First-principles data

With MACE-MPA-0 (machine-learned potential), we obtain for Ta3NbN4O4 (Cm, No. 8) a K0 of 199 GPa.

With SevenNet-0+D3(BJ) (machine-learned potential), we obtain for HfZrTi2S8 (P2/m, No. 10) an E_form of -1.5 eV per atom.

With DFT-PBEsol, we obtain for beta-MnO2 (P4_2/mnm, No. 136) (remark: not the ground state) a maximum local spin moment of 2.667 μ_B. Measurements on it find an ordered moment of 2.34 μB (rutile, for Mn, neutron scattering).

With DFT-PBE, we obtain for AuAg5 (P-3m1) (remark: doubtful) a DOS near EF (about ±0.4 eV) of 0.252 states/eV per atom.

With PBE+D3(BJ), we obtain for a sheet of 1T-SnSe2 (P-3m1) (4 layers) a valence band maximum below the vacuum level of 5.9 eV.

Calculations on a neutral silicon vacancy (V_Si) in LiRh2Si2 (P4/mbm, No. 127) (30-atom cell, from the pure elements) with DFT-PBEsol (remark: doubtful: it includes the strain energy of another functional's geometry) yield a defect formation energy of 1.5 eV.

Calculations on the (0 1 0) surface of PtPdSi2 (P2_1/m, No. 11) (7.1 Å film) with DFT-PBE yield a ⟨dNN⟩ of 2.399 Å, an extent of the slab's atomic coordinates along the surface normal of 5.310 Å and a shortest nearest-neighbor distance of 2.356 Å.

Calculations on the (0 1 0) surface of RuNiSi2 (Pmn2_1, No. 31) (10.9 Å film) with LAK (remark: doubtful: it includes the strain energy of another functional's geometry) yield a surface energy per unit area of 2.6 J/m^2.

With PBE+D3(BJ), we obtain for Sb substituting for Se (site 4 of 4) in Sn3S2Se4 (P3m1) (1 in 16) (remark: doubtful) an energy of substitution of 1.4 eV.

Calculations on SiGeO4 (C2221) with PBE+D3 (remark: doubtful: it includes the strain energy of another functional's geometry) yield an E_form of -2.2 eV per atom.

Calculations on the (10-10) surface of NiAs-type ZrTe (6.4 Å film) with DFT-PBEsol yield a ⟨dNN⟩ of 2.884 Å, an extent of the slab's atomic coordinates along the surface normal of 5.486 Å and a shortest nearest-neighbor distance of 2.875 Å.

With DFT-r2SCAN, we obtain for HgPb2SnS4 (P2/m, No. 10) a DOS near EF (about ±0.4 eV) of 0.138 states/eV per atom and a highest zone-center phonon frequency of the computed cell of 238.6 1/cm.

With DFT-PBEsol, we obtain for a selenium substitutional on chlorine (Se_Cl) in LiCl (Immm, No. 71) (under +1.6% of biaxial strain in the (110) plane, 1 in 16) a unit-cell parameter a of 3.617 Å, a b of 3.636 Å, a unit-cell parameter c of 5.142 Å, a mean dopant-site bond length (CN = 6) of 2.647 Å and a lattice volume change on a per-atom basis of 1.854 %.

Calculations on MnZn (Pm-3m, No. 221) with PET-OMat-S (machine-learned potential) (remark: not the ground state) yield a mean atomic volume of 14 A^3/atom. When it is measured, the volume is 14.47 Å³/atom (diffraction).

Calculations on HfZrCN (R3m, No. 160) with LAK yield a DOS near EF (about ±0.4 eV) of 0.217 states/eV per atom.

Calculations on BaCr2As2 (I4/mmm, No. 139) with DFT-r2SCAN (remark: not the ground state) yield a computed Eg of 0.0 eV. Experiment gives BaCr2As2 (I4/mmm) a band gap of 0 eV (a metal, no gap).

With DFT-PBE, we obtain for MgZn3O4 (Cm, No. 8) an E_form of -1.7 eV per atom.

Calculations on SrHfO3 (Pnma, No. 62) with HSE06@PBE yield a computed minimum vertical band gap of 6.122 eV. Experiment gives SrHfO3 (Pnma) a band gap of 6.1 eV (film, spectroscopic ellipsometry).

Calculations on a neutral Al-on-Cu antisite (4-fold site) in Cu3In2AlO6 (C2/m) (36-atom cell) with DFT-PBEsol yield an average outward breathing displacement of the defect's nearest neighbours of -0.018 Å and a greatest distance moved by any host atom of 0.098 Å.

Calculations on the (10-10) surface of KSnAs (P63mc) (14.2 Å film) with DFT-r2SCAN (remark: doubtful: the cells may differ in a second way, such as a distortion that only some of them made, so their differences needn't come from the stated change) yield a work function of 3.4 eV.

Calculations on the (11-20) surface of GeSiCSn (R3m, No. 160) (7.5 Å film) with DFT-PBEsol (remark: doubtful: the gap is so narrow that the bands may be crossed or inverted) yield a computed minimum vertical band gap of 0.234 eV.

Calculations on ZrTa5Au2 (P-4m2, No. 115) with DFT-PBEsol yield a D_calc of 16.23 g/cm³, a ⟨dNN⟩ of 2.681 Å, a unit-cell parameter a of 5.218 Å, a unit-cell parameter c of 5.223 Å, an average distance from Zr to its 14 nearest neighbors of 3.043 Å and an average distance from Ta to its 14 nearest neighbors of 3.032 Å.

With SevenNet-0 (machine-learned potential), we obtain for a neutral hydrogen interstitial defect (H_i) in Al2Ir (P4/mmm, No. 123) (24-atom cell, Ir-rich) a defect formation energy of 0.1 eV.

With DFT-r2SCAN, we obtain for the (010) surface of Sc4AlGaN6 (C2/m) (13.8 Å film) a valence band maximum below the vacuum level of 3.4 eV.

Calculations on the (0001) surface of β-Ge3N4 (7.7 Å film) with LAK yield an EA of 4.9 eV.

Calculations on a chlorine substitutional on selenium (Cl_Se) in a sheet of MoSSe (14.3% Cl) with DFT (LDA) (remark: doubtful) yield a work function of 4.1 eV.

With DFT-PBEsol, we obtain for the (11-20) surface of Mg2ZnO3 (P-3m1) (6.0 Å film) a ⟨dNN⟩ of 1.997 Å, an extent of the slab's atomic coordinates along the surface normal of 4.446 Å and a shortest nearest-neighbor distance of 1.975 Å.

Calculations on the (0 0 1) surface of α-LiFeO2-type LiInO2 (7.0 Å film) with HSE06@PBE yield a valence band maximum below the vacuum level of 6.4 eV.

Calculations on HgZnTe2 (P3m1, No. 156) with Stillinger-Weber (force field) yield a mean atomic volume of 31 A^3/atom.

With LAK, we obtain for a neutral N vacancy (site 1 of 6) in InGaAl4N6 (P3m1) (36-atom cell) a maximum local spin moment of 0.096 μ_B.

With DFT-PBE, we obtain for the (110) surface of RuNi (P4/mmm) (5.5 Å film) a surface energy per unit area of 2.5 J/m^2.

With DFT (LDA), we obtain for the (11-20) surface of rhombohedral GeSe (9.8 Å film) a valence band maximum below the vacuum level of 5.0 eV. In the lab, GeSe (orthorhombic (GeS-type, Pnma)) shows an ionisation energy of 5.47 eV (photoemission).